DFT results

## K2SrMgBi2 in P-4m2
mBJ results
computed electronic band gap: 1.22 eV

## ordered Mg0.25Cd0.75O in P-4m2
r²SCANh results
computed electronic band gap: 1.33 eV

## TaNb2C2 in Immm
HSE06 hybrid DFT results
computed electronic band gap: 0.00 eV

## MgSbAs in I212121
HSE06 hybrid DFT results
computed electronic band gap: 1.39 eV

## Pt2Pd3 in I4/mmm, +1% biaxial strain in the (110) plane
r2SCAN meta-GGA results
computed electronic band gap: 0.00 eV

## In5N3As2 in R-3m
HSE06 hybrid DFT results
computed electronic band gap: 0.00 eV

## HfZrSi in P63/mmc
r²SCAN+rVV10 results
computed electronic band gap: 0.00 eV

## Ni2Cl5F3 in Cm, on the lattice of Pd2Cl5F3
HSE06 hybrid DFT results
remark: doubtful
computed electronic band gap: 1.30 eV

## Pb2HfGeN4 in Cm
GGA-PBEsol results
computed electronic band gap: 1.75 eV

## r-boron nitride in R3m, -1% uniaxial strain parallel to [11-20]
sX-LDA results
computed electronic band gap: 4.99 eV
experiment: unstrained BN (3-layer polytype, R3m): optical gap 5.95 eV (8 K, micro-photoluminescence)

## TaNb3Pd4 in I4/mmm
HSE06 hybrid DFT results
computed electronic band gap: 0.00 eV

## CsSrH2F in P4/mmm, at 0.5 GPa
DD-r²SCANH+SOC results
computed electronic band gap: 5.40 eV

## M'-type yttrium tantalate, -1% (100) biaxial strain
HSE06 hybrid DFT results
computed electronic band gap: 5.69 eV
experiment: YTaO4 (P2/c): optical gap 5.1 eV (at an unstated temperature, from absorption and luminescence, on a powder)

## NaFeS2 in C2/m
HSE06 hybrid DFT results
remark: not the ground state; doubtful: it relaxed to a cell whose proportions differ from the given one's by over 8%
computed electronic band gap: 0.93 eV

## wurtzite ZnTe in P63mc
GW (G₀W₀@r²SCAN) results
computed electronic band gap: 2.51 eV
experiment: ZnTe (P63mc): band gap 2.3 eV (nanostructure, micro-photoluminescence of single nanowires at room temperature)

## Mo2Ge in P4/nmm, keeping the Ti2Ge lattice
HSE06 hybrid DFT results
computed electronic band gap: 0.00 eV

## AuCd-type NbPt, +0.8% uniaxial strain parallel to [001]
HSE06 hybrid DFT results
computed electronic band gap: 0.00 eV
experiment: unstrained NbPt (phase not stated): band gap 0 eV (a metal, no gap)

## ordered Mg0.8Cd0.2Se in R3m
HSE06 hybrid DFT results
computed electronic band gap: 2.66 eV

## MnCo2In3 in P4/mmm
PBEsol+DMFT results
computed electronic band gap: 0.00 eV

## MgTaPt2 in P4/mmm
HSEsol results
computed electronic band gap: 0.00 eV

## BaSrCaFeS6 in F-43m
optB88-vdW+SOC results
computed electronic band gap: 0.00 eV

## HfTiAl2 in P4/mmm
GGA-PBEsol results
computed electronic band gap: 0.00 eV

## Co3Rh in Pm-3m
PBEsol+DMFT results
computed electronic band gap: 0.00 eV

## HfV3S3Se5 in P3m1, keeping the HfSn3S3Se5 lattice
HSE06+D3(BJ) results
computed electronic band gap: 0.00 eV